vdW-DF3-opt2 gives A15 V3Si a volume of 12.7 Å³/atom. When V3Si (Pm-3n) is measured, the volume is 13.30 Å³/atom (diffraction).

r2SCAN predicts that tetragonal TbPO4 (remark: of the electrons alone, at long wavelengths) has a refractive index of 1.77 and a birefringence of 0.101. When it is measured, the refractive index is 1.677 (at 589 nm, in the basal plane).

revPBE predicts that PbCu2O2 [C2/c] has a volume of 16.4 Å³/atom. As measured, PbCu2O2 (C2/c) has a volume of 15.08 Å³/atom (diffraction).

r²SCAN+D4 predicts that B2 ScAg has a lattice constant a of 3.403 Å. As measured, it has a = 3.412 Å (diffraction).

r²SCAN+D3 predicts that rock-salt YbSe [Fm-3m] has a volume of 24.1 Å³/atom. As measured, it has a volume of 26.09 Å³/atom (diffraction).

HSE06+D3 gives KYbSiS4 [P21] a lattice constant a of 6.240 Å, a lattice constant b of 6.449 Å, a lattice constant c of 8.340 Å and a cell angle β of 108.24 degrees. Experimentally, KYbSiS4 (P21) has a = 6.316, b = 6.557, c = 8.571 Å (single crystal, 298 K, single-crystal X-ray diffraction, on the paper's own axes).

revPBE+D3 predicts that Pb4(BO3)2(SO4) [P21/c] (remark: D3 may have made this false) has a lattice constant a of 7.027 Å, a lattice constant b of 16.143 Å, a lattice constant c of 9.856 Å and a cell angle β of 110.37 degrees.

vdW-DF3-opt2 gives ZrSiS [P4/nmm] (remark: the same as without the splitting, since it is a metal in vdW-DF3-opt2) a highest phonon at Γ with LO-TO splitting of 344 cm⁻¹.

revTPSS gives AlB2-type TbB2 an energy of formation of -0.61 eV/atom.

r2SCAN gives B2 ScRu [Pm-3m] a lattice constant a of 3.197 Å. Experiment gives ScRu (Pm-3m) a = 3.203 Å (experimental lattice constant quoted from earlier work).

r²SCAN+D4 gives sillenite Bi12SiO20 a volume of 15.6 Å³/atom. Experimentally, Bi12SiO20 (I23) has a volume of 15.63 Å³/atom (diffraction).

optB86b-vdW gives GaMo4S8 [F-43m] a lattice constant a of 9.745 Å. As measured, it has a = 9.74 Å (diffraction).

r²SCAN with spin-orbit coupling gives InF3 [R-3c] (at the r2SCAN geometry) a calculated band gap of 5.13 eV. In the lab, InF3 (R-3c) shows a band gap of 8.2 eV.

BEEF-vdW predicts that MgAgAs-type ErPdSb has an elastic constant C33 of 132 GPa, an elastic constant C44 of 46.1 GPa and an elastic constant C66 of 46.1 GPa.

r²SCAN+D3 predicts that pyrochlore Y2Ti2O7 [Fd-3m] has a volume of 11.6 Å³/atom. As measured, it has a volume of 11.70 Å³/atom (293 K, diffraction).

BEEF-vdW predicts that Ag5IO6 [R-3c] has a volume of 14.6 Å³/atom. In experiments on Ag5IO6 (R-3c), the volume is 13.63 Å³/atom (diffraction).

revPBE predicts that Yb2CdS4 thiospinel has a volume of 25.9 Å³/atom. In the lab, it shows a volume of 24.24 Å³/atom (diffraction).

r²SCANh gives orthorhombic PbCl2 an energy of formation of -1.40 eV/atom. Experiment gives it a formation enthalpy of -359.4 kJ/mol (C23, 298.15 K).

revPBE+D3 predicts that rock-salt PbSe [Fm-3m] has a static permittivity of 118.0. When it is measured, the static permittivity is 250 (rock-salt).

AM05 predicts that Ni3V2O8 [Cmce] has a calculated band gap of 0.64 eV. As measured, it has a band gap of 2.35 eV (Kagome staircase, commensurate antiferromagnetic state, single crystal, 1.6 K, optical absorption).

AFQMC gives cotunnite-type SrH2 [Pnma] (on the r2SCAN structure) a cohesive energy of 2.75 eV per atom. Experiment gives it a cohesive energy of 2.69 eV per atom.

B3LYP gives hcp Os a Debye temperature of 467 K. When it is measured, the Debye temperature is 500 K (hexagonal).

CAM-B3LYP predicts that Th2Se5 [Pbcn] (on the r2SCAN structure) has a calculated band gap of 3.59 eV.

BLYP gives zinc-blende ZnSe [F-43m] a bulk modulus of 48 GPa. Experimentally, ZnSe (F-43m) has a bulk modulus of 62 GPa (zincblende, ultrasonic).